{"compound": "Al4C2SO", "space_group": "Pm", "method": "DFT-PBEsol", "density [g/cm³]": 2.626, "mean distance to the nearest neighbour [Å]": 1.959, "mean distance from O to its 4 nearest neighbours [Å]": 2.214, "mean distance from S to its 4 nearest neighbours [Å]": 2.373}
{"compound": "ordered In0.5Al0.5Sb(010) slab", "space_group": "Cm", "system": "8.6 Å film", "method": "PET-OMat-S (machine-learned potential)", "surface energy [J/m²]": 0.3}
{"compound": "wurtzite boron nitride(11-20) slab", "system": "7.6 Å film", "method": "DFT-r2SCAN", "electron affinity [eV]": 2.3, "measured": "BN (cubic, F-43m): electron affinity -0.3 eV"}
{"compound": "W3Ge2Si4", "space_group": "Fmm2", "system": "neutral vacant Si site (Va_{Si}) (next to 4 Ge, 1 Si and 5 W), 27-atom cell, from the pure elements", "method": "DFT-PBEsol", "formation energy [eV]": 2.2}
{"compound": "TaWTe4", "space_group": "P-6m2", "system": "neutral vacant Ta site (Va_{Ta}), 24-atom cell, from the pure elements", "method": "rev-vdW-DF2", "formation energy [eV]": 1.9}
{"compound": "tetragonal germanium dioxide(001) slab", "system": "4.3 Å film", "method": "DFT-PBEsol", "ionization potential [eV]": 6.9}
{"compound": "CoNiSi4", "space_group": "C2/m", "system": "(100) surface, 12.3 Å film", "method": "DFT (LDA)", "remark": "doubtful: it includes the strain energy of another functional's geometry", "surface energy [J/m²]": 1.6}
{"compound": "Ge3Si5", "space_group": "Cm", "method": "DFT-PBE", "remark": "doubtful", "mean electron effective mass [electron masses]": 0.27}
{"compound": "MoSeTe", "space_group": "Cm", "method": "rev-vdW-DF2", "formation energy [eV per atom]": -0.4}
{"compound": "rocksalt titanium nitride", "space_group": "Fm-3m", "method": "DFT-PBE", "density of states within about 0.2 eV of the Fermi level [states/eV per atom]": 0.426, "mean Fermi velocity [10⁵ m/s]": 7.017}
{"compound": "ordered Hf0.2Ti0.8N(001) slab", "space_group": "Immm", "system": "7.6 Å film", "method": "DFT-PBE", "computed band gap [eV]": 0.0}
{"compound": "Pb2SnSe2Te", "space_group": "Imm2", "system": "(010) surface, 12.4 Å film", "method": "PET-MAD-S 1.6 (machine-learned potential)", "surface energy [J/m²]": 0.1}
{"compound": "ZrTi2SnTe8", "space_group": "P2/m", "system": "neutral vacant Te site (Va_{Te}) (next to 2 Ti and 1 Zr), 24-atom cell", "method": "r²SCAN+rVV10", "density of states within about 0.4 eV of the Fermi level [states/eV per atom]": 0.367}
{"compound": "CsCl-type cobalt monosilicide(110) slab", "system": "11.7 Å film", "method": "WC", "density of states within about 0.2 eV of the Fermi level [states/eV per atom]": 0.611, "spin polarisation near the Fermi level [%]": -14.77, "largest spin moment on one atom [μB]": 0.584}
{"compound": "GeBiSbTe4", "space_group": "R3m", "system": "free-standing 2D crystal, 2 layers", "method": "DFT (LDA)", "remark": "doubtful", "ionization potential [eV]": 4.9}
{"compound": "Ti2HfCN2", "space_group": "Immm", "system": "Bi substitutional on Ti (Bi_{Ti}), 25% Bi", "method": "DFT (LDA)", "density of states within about 0.4 eV of the Fermi level [states/eV per atom]": 0.376}
{"compound": "PbGe", "space_group": "F-43m", "system": "Al substitutional on Pb (Al_{Pb}), 25% Al", "method": "DFT-PBE", "density of states within about 0.4 eV of the Fermi level [states/eV per atom]": 0.337}
{"compound": "YScAlN3(11-20) slab", "space_group": "P3m1", "system": "4.8 Å film", "method": "PET-OMat-S (machine-learned potential)", "surface energy [J/m²]": 2.2}
{"compound": "Fe2CoNi", "space_group": "P4/mmm", "system": "(110) surface, 6.8 Å film", "method": "WC", "density of states within about 0.2 eV of the Fermi level [states/eV per atom]": 1.277, "spin polarisation near the Fermi level [%]": -24.08, "largest spin moment on one atom [μB]": 2.705}
{"compound": "MoTe2", "system": "neutral Mo-on-Te antisite (site 1 of 2) in a sheet, 36-atom cell, Te-rich", "method": "DFT (LDA)", "remark": "doubtful: it includes the strain energy of another functional's geometry", "formation energy [eV]": 4.3}
{"compound": "Ba2Mg3Hf2Co2", "space_group": "P2/m", "method": "DFT-PBEsol", "remark": "doubtful: it includes the strain energy of another functional's geometry", "formation energy [eV per atom]": 0.2}
{"compound": "BaSr3Zr4O12", "space_group": "Pm", "method": "DFT-PBE", "density [g/cm³]": 5.512, "mean distance to the nearest neighbour [Å]": 2.207, "lattice constant a [Å]": 5.878, "lattice constant b [Å]": 8.312, "lattice constant c [Å]": 5.901, "β of the conventional cell [°]": 90.13}
{"compound": "ordered NiGe0.25Si0.75", "space_group": "Pm", "system": "As substitutional on Ge (As_{Ge}), 1 in 4", "method": "DFT (LDA)", "density of states within about 0.4 eV of the Fermi level [states/eV per atom]": 0.287}
{"compound": "calcium disilicide", "system": "(11-20) thin film, about 8 Å thick", "method": "DFT-r2SCAN", "work function [eV]": 3.9}
{"compound": "chalcopyrite zinc tin arsenide", "method": "DFT-HSE06", "computed band gap [eV]": 0.7, "measured": "band gap 0.7 eV (polycrystal, thermal gap from Arrhenius slope of high-temperature conductivity)"}
{"compound": "antifluorite potassium selenide(111) slab", "system": "17.2 Å film", "method": "DFT-PBE", "remark": "doubtful: it includes the strain energy of another functional's geometry", "surface energy [J/m²]": 0.1}
{"compound": "MgZn4S2O3", "space_group": "Cm", "method": "DFT-r2SCAN", "mean electron effective mass [electron masses]": 0.22}
{"compound": "Na4Ag2SbAs", "space_group": "Amm2", "method": "DFT-PBE", "volume [Å³ per atom]": 25}
{"compound": "ordered HgS0.5Se0.5(010) slab", "space_group": "Cm", "system": "4.3 Å film", "method": "DFT-PBEsol", "ionization potential [eV]": 5.5}
{"compound": "Fe3Sn", "space_group": "Fm-3m", "system": "neutral vacant Fe site (Va_{Fe}) (next to 4 Fe and 4 Sn), 32-atom cell, Sn-rich", "method": "PET-OMat-S (machine-learned potential)", "formation energy [eV]": 0.2}
{"compound": "In2SeS", "space_group": "R3m", "system": "sheet, 2 layers", "method": "r²SCAN+rVV10", "remark": "doubtful", "ionization potential [eV]": 6.3}
{"compound": "In2Ga2AlP5(010) slab", "space_group": "Cm", "system": "7.9 Å film", "method": "PET-OMAD-S (machine-learned potential)", "surface energy [J/m²]": 0.8}